Calculations on NbTi₃C₄ (space group Pmmm, No. 47) (+2.4% biaxial strain in the (001) plane) with GGA-PBEsol (remark: doubtful: the k-mesh, or the interpolation on it, may be too coarse) yield an average DOS within approximately ±0.2 eV of the Fermi level of 0.258 states/eV per atom.
Calculations on coesite (SiO₂) (space group C2/c, No. 15) (-3% biaxial strain in the (001) plane) with non-SCC DFTB (tight binding) (remark: without LO-TO splitting) yield a highest-frequency Γ mode without LO–TO splitting of 1314 cm⁻¹. Measurements on unstrained SiO2 (rutile (stishovite), P42/mnm) find a highest zone-centre phonon of 967 cm⁻¹ (Raman scattering).
With GGA-PBE, we obtain for FeCo3B4 (space group Pm) (+1.5% uniaxial strain along [001], other dimensions held) an average DOS within approximately ±0.2 eV of the Fermi level of 0.514 states/eV per atom, a spin polarization around the Fermi energy of -45.57 %, a maximum site-projected spin moment of 1.094 Bohr magnetons, a total energy per atom referenced to zero strain of 2.134 meV atom⁻¹ and a uniaxial normal stress (compression negative) of 5.662 GPa.
Calculations on Cr₄AlN₃ (space group P6₃/mmc, No. 194) with PET-OMat-S (machine-learned potential) yield a volume of 10.0 Å³/atom.
Calculations on AlGa₃As₄ (space group Cm, No. 8) with PET-OMAD-S (machine-learned potential) yield a ΔHf of -0.33 eV/atom.
With GGA-PBEsol, we obtain for BNO₄ (space group I4̄, No. 82) a D_calc of 3.050 g cm⁻³, an average nearest-neighbor distance of 1.396 Å, a lattice parameter along the a axis of 4.013 Å, a c of 6.004 Å and a ⟨d⟩ from the N site to its 4 NNs of 1.380 Å.
Calculations on B2 TiFe (at 8 GPa) with LAK (remark: doubtful) yield an average DOS within approximately ±0.2 eV of the Fermi level of 0.176 states/eV per atom.
With GGA-PBE, we obtain for WMoN₂ (space group Pmm2, No. 25) (-1% biaxial strain in the (010) plane) a volume of 10.1 Å³/atom.
With GGA-PBEsol, we obtain for In₂AlAs₃ (space group Cm, No. 8) (Cm order) (remark: doubtful: it includes the strain energy of another functional's geometry) an energy relative to the ordered Imm2 structure of 6.349 meV atom⁻¹.
Calculations on Bi₂FeAlO₆ (space group R3, No. 146) with PET-OMat-S (machine-learned potential) yield a shear modulus (VRH average) of 55.56 GPa, a Hill-averaged Young's modulus of 143.7 GPa, an elastic stiffness coefficient c11 of 243.6 GPa, an elastic stiffness coefficient c12 of 115.7 GPa, an elastic stiffness coefficient c13 of 47.15 GPa and an elastic stiffness coefficient c33 of 173.5 GPa.
With LDA, we obtain for a two-dimensional structure of ZnO a CBM depth below vacuum of 3.57 eV.
With rev-vdW-DF2, we obtain for ReNbTe4 (space group P3m1) a volume of 25.9 Å³/atom.